Calculated properties

According to OFR2, MoP (P-6m2) (+1% biaxial strain in the (0001) plane) has an average DOS within approximately ±0.2 eV of the Fermi level of 0.424 states/eV per atom, a mean Fermi speed of 5.761 10⁵ m/s, a strain energy E_s of 3.234 meV per atom and a mean in-plane stress σ_∥ (positive = tensile) of 3.778 GPa.
According to DFT-PBEsol, MgScHf (I4mm, No. 107) has an orientation-averaged ρλ product of 21.68 10⁻¹⁶ Ω m², a product of resistivity and electron mean free path in the ab plane of 18.39 10⁻¹⁶ Ω m², a ρ × λ parallel to the c axis of 33.70 10⁻¹⁶ Ω m², a VRH Poisson's ratio of 0.241, a longitudinal sound velocity v_l (polycrystalline) of 4.367 km/s and a transverse elastic wave velocity in the polycrystal of 2.552 km/s.
According to DFT-PBEsol, Mg2Cd2SSe3 (P3m1) (remark: doubtful) has a total (electronic + ionic) dielectric constant of 8.7.
At the optB88-vdW level, NbPt2 (P6/mmm, No. 191) (under 12 GPa pressure) shows a lowest Γ-point phonon frequency excluding acoustic modes (imaginary reported as negative) of 39.84 1/cm.
At the GW (G0W0 from PBE) level, LiBaP (P-6m2, No. 187) shows a calculated E_g of 1.15 eV.
At the PET-OMat-S (machine-learned potential) level, InGa3P4 (P3m1) (remark: without LO-TO splitting) shows a highest-frequency Γ mode without LO–TO splitting of 366 1/cm.
At the DFT-PBEsol level, strontium magnesium molybdate (Fm-3m, No. 225) shows an ε_∞ (isotropic average) of 4.891, an orientationally averaged refractive index in the long-wavelength limit of 2.212 and a n_e − n_o of 0.000.
According to rMS-RPBEl, copper metasilicate (Pmma, No. 51) (remark: not the ground state) has a calculated E_g of 1.16 eV. Experimentally, CuSiO3 (dehydrated dioptase, R-3) has a band gap of 3.52 eV (powder, 300 K, UV-VIS reflectance).